HfZr$_3$Si$_2$Ge$_2$ [Pm] by LAK -> DOS within ~0.2 eV of E$_F$ 0.204 states/eV per atom
Zn$_3$SeTe$_2$ [I4/mmm] by GGA-PBEsol -> E$_f$ -0.22 eV per atom
MgZnGe2O6 [Cm] by HSE06@PBE -> calculated lowest direct band-gap energy E$_{dir}$ 2.406 eV
rhombohedral CsGeBr3 [R3m], -2% biaxial strain in the (0001) plane by GW (G₀W₀@PBE) -> calculated lowest direct band-gap energy E$_{dir}$ 2.613 eV
BCT-ZnO, uniaxial [100] strain of -2.25% by PET-OMat-S (machine-learned potential) -> strain energy per atom 1.445 meV/atom, tension-positive uniaxial stress -1.514 GPa
rhombohedral AlInGa2O6 [R3], cell parameters taken from ScInGa2O6 by GGA-PBEsol -> electron band mass 0.21 m_0
Mg2Cd3S4Se [Imm2] by PET-OMat-S (machine-learned potential) -> bulk elastic modulus 69 GPa
NaHgHBr$_2$ [Pmmm], under 5 GPa pressure by PET-OMat-S (machine-learned potential) -> mean atomic volume 20.8 A^3/atom
Al$_6$P$_4$SbAs [Cm] by GFN1-xTB (tight binding) -> mean atomic volume 21.8 A^3/atom
tetradymite-type Sb$_2$SeTe$_2$ [R$\bar{3}$m], (0001) in-plane biaxial strain of -1% by PBE+D3(BJ) -> (0001) out-of-plane strain 1.066 %
Mn$_3$Sn$_3$SiO$_8$ [Cmc2$_1$] by PBE+U -> largest on-site spin moment 4.540 Bohr magnetons
CdZnSSe [Pmc2$_1$], uniaxial [010] strain of +1.2% by RPBE -> calculated lowest direct band-gap energy E$_{dir}$ 1.192 eV [expt.: Cd0.5Zn0.5S0.5Se0.5 (wurtzite, P63mc): band gap = 2.45 eV (film, 300 K, optical transmission)]